{"compound": "(101̄0)-oriented rhombohedral La₄AuAg₂Ga surface", "space_group": "R3̄m", "system": "7.6 Å thick film", "method": "HSE", "DOS within ~0.2 eV of E_F [states/eV per atom]": 0.760}
{"compound": "Ag3In2Sn2", "space_group": "C2/m", "method": "r²SCAN", "minimum nearest-neighbour distance [Å]": 2.862}
{"compound": "PbS", "space_group": "P21/m", "method": "r²SCAN", "cell volume per atom [Å^3/atom]": 30.3, "experimental value": "PbS (Fm-3m): volume = 25.91 Å³/atom (150 K, diffraction)"}
{"compound": "Ir2NiO6", "space_group": "P42/mnm", "system": "(001) surface, 13.9 Å film", "method": "r²SCAN", "remark": "doubtful", "workfunction [eV]": 5.69}
{"compound": "CsBH₄ (cesium borohydride)", "system": "film with its surfaces parallel to the (001) planes, film thickness ~14 Å, plane indexed on the ordered lattice, F replacing the outermost H atoms", "method": "GGA-PBEsol", "thickness excluding van der Waals radii [Å]": 12.27, "minimum distance d_min from a substitution site to any atom in the rest of the slab [Å]": 1.424}
{"compound": "(101̄0)-oriented delta-Pd₂Al₃ surface", "system": "10.9 Å thick film", "method": "GGA-PBEsol", "workfunction [eV]": 4.64}
{"compound": "rhombohedral Y₃MoO₆", "space_group": "R3̄", "method": "OFR2", "largest single-site spin moment (m_max) [Bohr magnetons]": 0.001}
{"compound": "Sn4PSe3", "space_group": "I4/mmm", "method": "r²SCAN", "theoretical bandgap [eV]": 0.00}
{"compound": "PdNi7", "space_group": "R-3m", "system": "(11-20) surface, 6.3 Å film", "method": "optPBE-vdW", "workfunction [eV]": 4.79}
{"compound": "MgSnP", "system": "film with its surfaces parallel to the (100) planes, film thickness ~9 Å, plane indexed on the ordered lattice, In replacing the outermost Mg atoms", "method": "mTASK", "remark": "doubtful", "workfunction [eV]": 4.13}
{"compound": "tetragonal HfSnO₄", "space_group": "P4̄2₁m", "system": "neutral Sn-on-Hf antisite (Sn_{Hf}), relative to the pure elements, supercell of 24 atoms", "method": "MACE-MPA-0 (machine-learned potential)", "defect formation enthalpy ΔH_f [eV]": 5.53}
{"compound": "tetragonal Ca₂La₂Ru", "space_group": "P4/mmm", "system": "neutral interstitial C atom (Cᵢ), simulation box of 30 atoms", "method": "WC", "DOS within ~0.4 eV of E_F [states/eV per atom]": 0.876}
{"compound": "BaFeSi3", "system": "(100) film, about 8 Å thick (on the ordered crystal's own axes), with Co for the outermost Fe", "method": "vdW-DF-cx", "workfunction [eV]": 3.04}
{"compound": "(100)-oriented orthorhombic Ga₃N₂P surface", "space_group": "Imm2", "system": "5.1 Å thick film", "method": "HSE", "theoretical minimum direct energy gap [eV]": 2.372}
{"compound": "tetragonal VMo₂", "space_group": "I4/mmm", "system": "neutral interstitial C atom (Cᵢ), 27-atom supercell, Mo-rich conditions", "method": "r²SCAN", "remark": "doubtful", "defect formation enthalpy ΔH_f [eV]": 0.16}
{"compound": "monoclinic RuPtO₄", "space_group": "P2₁/c", "system": "neutral interstitial B atom (Bᵢ), relative to the pure elements, supercell of 24 atoms", "method": "r²SCAN", "defect formation enthalpy ΔH_f [eV]": -0.95}
{"compound": "(110)-oriented orthorhombic YLuS₃ surface", "space_group": "Cmcm", "system": "14.3 Å thick film", "method": "r2SCAN+rVV10", "γ_surf [J/m2]": 1.27}
{"compound": "MgAl2B6", "system": "(10-10) film, about 14 Å thick ({11-20} on the underlying hexagonal axes), with Sn for the outermost Al", "method": "HSE", "theoretical bandgap [eV]": 0.00}
{"compound": "(010)-oriented orthorhombic CoGa₂ surface", "space_group": "Fddd", "system": "8.7 Å thick film", "method": "AM05", "workfunction [eV]": 4.37}
{"compound": "delta-Ni2Al3", "space_group": "P-3m1", "method": "EAM (force field)", "cell volume per atom [Å^3/atom]": 15.7}
{"compound": "triclinic Ga₆AlBN₄As₄", "space_group": "P1", "method": "PET-OMat-S (machine-learned potential)", "arithmetic mean of the Voigt and Reuss shear moduli [GPa]": 51.70, "Young's modulus (Voigt–Reuss–Hill average) [GPa]": 130.6, "maximum zone-centre phonon frequency ω_max of the modelled cell [cm-1]": 789.2, "energy of mixing ΔE_mix (reference states: Ga₃BN₂As₂ and Ga₃AlN₂As₂, both in space group Cm) [meV per atom]": 4.264, "Poisson's ratio ν_H in the Hill approximation": 0.263, "polycrystalline P-wave velocity [km/s]": 5.543}
{"compound": "tetragonal Pt₁₂CoNi₂", "space_group": "I4/m", "method": "SevenNet-l3i5 (machine-learned potential)", "θ_D from the mean sound velocity [K]": 263.8}
{"compound": "MgInSnBi", "space_group": "P4mm", "system": "(110) surface, 9.7 Å film", "method": "r²SCAN", "remark": "doubtful: the cells may differ in a second way, such as a distortion that only some of them made, so their differences needn't come from the stated change", "γ_surf [J/m2]": 0.32}
{"compound": "Pd", "space_group": "Cmcm", "method": "AM05", "DOS within ~0.4 eV of E_F [states/eV per atom]": 1.864}
{"compound": "tetragonal Pd₄Pt₄In", "space_group": "I4/mmm", "method": "LDA (VWN)", "DOS within ~0.4 eV of E_F [states/eV per atom]": 1.048}
{"compound": "monoclinic BiSb₂GaTe₆", "space_group": "Cm", "system": "2D slab, layer count 2", "method": "r2SCAN+D3(BJ)", "VBM depth below vacuum [eV]": 4.96}
{"compound": "filled skutterudite ThPt₄Ge₁₂", "system": "substitutional Au impurity at the Pt site (Au_{Pt}), 1 in every 8 substituted", "method": "GGA-PBEsol", "substitution energy [eV]": 0.98}
{"compound": "HfTiPd4Al2", "space_group": "P-6m2", "method": "r²SCAN", "cell volume per atom [Å^3/atom]": 16.3}
{"compound": "(010)-oriented monoclinic ordered AlAs₀.₄Sb₀.₆ surface", "space_group": "Cm", "system": "6.3 Å thick film", "method": "r²SCAN", "theoretical bandgap [eV]": 0.40}
{"compound": "FeCo5", "space_group": "P-62m", "method": "r²SCAN", "net magnetic moment μ [μB/atom]": 1.87}
{"compound": "orthorhombic CdHg₄Zn₂Te₇", "space_group": "Imm2", "system": "substitutional Bi impurity at the Te site (Bi_{Te}) (site 3 of 7), 1 in every 14 substituted", "method": "r²SCAN", "substitution energy [eV]": 1.55}
{"compound": "(112̄0)-oriented trigonal SrSiV₂O₈ surface", "space_group": "P3̄", "system": "7.9 Å thick film", "method": "GGA-PBEsol", "workfunction [eV]": 5.65}